Computed values

MACE-MPA-0 (machine-learned potential) gives Al3Y2N5 in I4/mmm (remark: without LO-TO splitting) a highest phonon wavenumber at q = 0 (without LO–TO splitting) of 825 cm^-1.
GW (G0W0 from PBE) predicts that cubic perovskite CaCsCl3 (-3% biaxial strain in the (110) plane) has a theoretical Eg (direct) of 8.307 eV.
DFT-LDA gives alpha-Ti3C2Si (+0.8% biaxial strain in the (0001) plane) a near-Fermi-level density of states (DOS, window half-width ≈ 0.4 eV) of 0.295 states/eV per atom, a strain energy per atom of 1.948 meV/atom and an avg. in-plane stress (+ = tension) of 3.449 GPa.
DFT-LDA predicts that Al2ZnP2I2 in R3m has an E_f of -0.34 eV/atom.
PET-OMat-S (machine-learned potential) predicts that W2TaN3 in P-6m2 (remark: without LO-TO splitting) has a highest phonon wavenumber at q = 0 (without LO–TO splitting) of 485 cm^-1.
PBE+D3(BJ) predicts that Sn2Re2S7Se in P3m1 has an E_f of -0.25 eV/atom.
GGA-PBE gives rock-salt TiC in Fm-3m (+3% biaxial strain in the (111) plane) a lowest optical-branch frequency at the BZ center (negative for an imaginary mode) of 438.7 cm^-1.
GGA-PBE predicts that SnPb4Se5 in I4/mmm has an a-axis lattice constant of 4.376 angstrom, a c of 30.95 angstrom, a calculated density of 7.522 g/cm3, an average nearest-neighbour interatomic distance of 3.071 angstrom, a min. Pb–1NN distance of 3.074 angstrom and a d_max from Pb to its first coordination shell of 3.142 angstrom.
PET-OMat-S (machine-learned potential) predicts that InP (-0.75% uniaxial strain along [110]) has a strain energy per atom of 0.392 meV/atom and a uniaxial stress (+ tensile, − compressive) of -0.628 GPa.
HSE06@PBE gives ZrSiO4 in P4/nbm a theoretical energy band gap of 5.48 eV. In the lab, ZrSiO4 (body-centred tetragonal, I41/amd) shows a band gap of 6.5 eV (approximate experimental value).
GGA-PBE gives Pt2HfLa in Amm2 (remark: doubtful: it includes the strain energy of another functional's geometry) an E_f of -0.93 eV/atom.
GFN1-xTB (tight binding) gives AlGa5N6 in Cm a lowest optical-branch frequency at the BZ center (negative for an imaginary mode) of 86.50 cm^-1.
GFN1-xTB (tight binding) predicts that InN (+3% uniaxial strain along [0001], other dimensions held) has a strain energy per atom of 6.209 meV/atom and a uniaxial stress (+ tensile, − compressive) of 3.747 GPa.
WC predicts that PNbO4 in Cmcm (remark: doubtful: it includes the strain energy of another functional's geometry) has an E_f of -2.24 eV/atom.
GGA-PBE predicts that FeCr3Si4 in R3 (+1.2% biaxial strain in the (0001) plane) has an a-axis lattice constant of 6.555 angstrom, a c of 7.795 angstrom, a calculated density of 5.567 g/cm3, an average nearest-neighbour interatomic distance of 2.316 angstrom, a min. Si–1NN distance of 2.233 angstrom and a d_max from Si to its first coordination shell of 2.891 angstrom.
rSCAN gives SnSi2C3 in Cm (remark: doubtful: it includes the strain energy of another functional's geometry) an E_f of 0.80 eV/atom.
GGA-PBE gives Pb2HfTiO6 in P4/mmm an average volume per atom of 13.6 Å^3/atom.
SevenNet-0 (machine-learned potential) gives NaAgO in P4/mmm (remark: without LO-TO splitting) a highest phonon wavenumber at q = 0 (without LO–TO splitting) of 527 cm^-1.
MACE-MPA-0 (machine-learned potential) gives La2Si3N4O3 in P-421m (remark: without LO-TO splitting) a highest phonon wavenumber at q = 0 (without LO–TO splitting) of 1013 cm^-1.
GGA-PBEsol predicts that CuSrBaO3 in Imm2 (-2.25% biaxial strain in the (001) plane) has an a-axis lattice constant of 3.578 angstrom, a b of 3.938 angstrom, a c of 12.95 angstrom, a calculated density of 6.122 g/cm3, an average nearest-neighbour interatomic distance of 2.158 angstrom and a min. O–1NN distance of 1.921 angstrom.
PBEsol0 predicts that FeSi-type RuSi in P213 has a theoretical energy band gap of 1.37 eV. In experiments on it, the band gap is 0.31 eV (activated resistivity).
HSE06@PBE predicts that Al6Sb5As in Pm (+3% uniaxial strain along [100]) has a theoretical Eg (direct) of 1.221 eV.
revPBE predicts that a sheet of InGaSe2 (remark: without LO-TO splitting) has a highest phonon wavenumber at q = 0 (without LO–TO splitting) of 254 cm^-1.
GGA-PBE gives Sn2Si5C2Ge5 in R3m (+2% uniaxial strain along [0001]) a mean strain normal to the load axis of -0.362 %.